Simulation summary

According to r2SCAN+rVV10, GaSiSe (#166) has a G of 26 GPa and a Young modulus of 64 GPa.
At the r2SCAN level, Hf₂NbC₃ (#194) shows a G of 170 GPa and a Young modulus of 419 GPa.
According to r2SCAN+U, Zn₂Mn₃O₈ (#212) has a G of 60 GPa and a Young modulus of 161 GPa.
According to r2SCAN, Na₃TlLa₄Se₈ (#166) has a G of 21 GPa and a Young modulus of 52 GPa.
At the r2SCAN level, YSe₂ (yttrium diselenide) (#129) shows a G of 38 GPa and a Young modulus of 100 GPa.
At the r2SCAN level, Ga₂Ge₂O₇ (#10) shows a G of 101 GPa and a Young modulus of 258 GPa.
According to r2SCAN, Zr₉Be₈PbSi₈Bi (#10) has a G of 75 GPa and a Young modulus of 183 GPa.
According to r2SCAN, HfSbN (#166) has a G of 14 GPa and a Young modulus of 38 GPa.
At the r2SCAN level, Rh₅Ge₃ (#55) shows a G of 61 GPa and a Young modulus of 165 GPa.
According to PBEsol, Li2ZnTi3O8 (P213) has a G of 63 GPa and a Young modulus of 162 GPa.
According to r2SCAN, Hf₃Sn₇O₂₀ (#65) has a G of 100 GPa and a Young modulus of 260 GPa.
At the r2SCAN level, HfPd (#62) shows a G of 34 GPa and a Young modulus of 96 GPa.
According to r2SCAN, NaY11Zr3TcO24 (P1) has a G of 54 GPa and a Young modulus of 145 GPa.
According to r2SCAN, K₃CuSnSi₃ (#31) has a G of 11 GPa and a Young modulus of 29 GPa.
At the r2SCAN level, Pt₂Nb₄N₃ (#166) shows a G of 121 GPa and a Young modulus of 318 GPa.
At the r2SCAN level, TbPt₃H (#160) shows a G of 68 GPa and a Young modulus of 182 GPa.
According to PBEsol, Cu(HSO₄)₂ (copper(II) hydrogen sulfate) (#14) has a G of 15 GPa and a Young modulus of 39 GPa.
At the r2SCAN level, SrAl2C2 (Amm2) shows a G of 52 GPa and a Young modulus of 134 GPa.
At the r2SCAN level, NdMg₂P₂ (#164) shows a G of 51 GPa and a Young modulus of 126 GPa.
According to PBEsol, YTi5Pt5AuGe6 (Pmm2) has a G of 58 GPa and a Young modulus of 153 GPa.
According to r2SCAN, MgRu₈Ga₂₃ (#12) has a G of 60 GPa and a Young modulus of 154 GPa.
According to r2SCAN+U, PtTi₁₆V₇O₄₀ (#2) has a G of 81 GPa and a Young modulus of 212 GPa.
At the r2SCAN+rVV10 level, Sc₂HfPt₃SnSb₂ (#119) shows a G of 65 GPa and a Young modulus of 168 GPa.
According to PBEsol, LiPt₂Be (#225) has a G of 96 GPa and a Young modulus of 245 GPa.
At the r2SCAN level, PbBiAlTiO₆ (#160) shows a G of 63 GPa and a Young modulus of 163 GPa.
According to r2SCAN, Mn₃FeSi₄ (#146) has a G of 113 GPa and a Young modulus of 282 GPa.
At the r2SCAN level, ZnGe(BO3)2 (R-3) shows a G of 91 GPa and a Young modulus of 235 GPa.
According to r2SCAN, Ba3SrGa2Sb2O12 (P63mc) has a G of 84 GPa and a Young modulus of 212 GPa.
According to PBEsol, Ni₈RhGa (#65) has a G of 94 GPa and a Young modulus of 247 GPa.
At the r2SCAN level, Ti2CN (I41/amd) shows a G of 213 GPa and a Young modulus of 510 GPa. Experiment gives Ti2CN (alloy, Fm-3m) a Young's modulus of 430 GPa (sound velocity).
According to r2SCAN, CaNb₂O₄ (#62) has a G of 98 GPa and a Young modulus of 248 GPa.
At the r2SCAN+rVV10 level, CsTa₈Si₈N₂₀ (#187) shows a G of 55 GPa and a Young modulus of 142 GPa.